DFT results

Within r2SCAN+rVV10, Hf$_{3}$LaAs$_{4}$ in Pbam, no. 55 is found to have a volume of 21.7 A^3/atom. Bi$_{2}$O$_{3}$ in Fdd2, no. 43 was studied in r2SCAN meta-GGA, where its theoretical band gap equals 2.58 eV. Experimentally, Bi2O3 (α) has a band gap of 2.85 eV (indirect). Within r2SCAN+U, PtNiDyO$_{4}$ in Pnma, no. 62 is found to have a formation energy of -1.81 eV atom⁻¹. Within r2SCAN meta-GGA, AlTi4Mo16Se12S20 in P-43m (remark: the magnetic order is undecided) is found to have a net magnetization of 0.06 μ_B/atom. Within r2SCAN+U, CuMn(CO3)2 in P2/c is found to have a net magnetization of 0.00 μ_B/atom. Sc2CrFeC4 in P-6m2 was studied in r2SCAN meta-GGA, where its bulk modulus equals 183 GPa. Within r2SCAN meta-GGA, L12 Al$_{3}$Sc is found to have a shear elastic modulus of 80 GPa and a Young's modulus (Y) of 186 GPa. Experiment gives it a shear modulus of 68 GPa (L1_2, 298 K) and a Young's modulus of 164.2 GPa (polycrystal, ultrasonic pulse echo). Within r2SCAN meta-GGA, CuFe$_{2}$Zr in I4/mmm, no. 139 is found to have a formation energy of 0.03 eV atom⁻¹.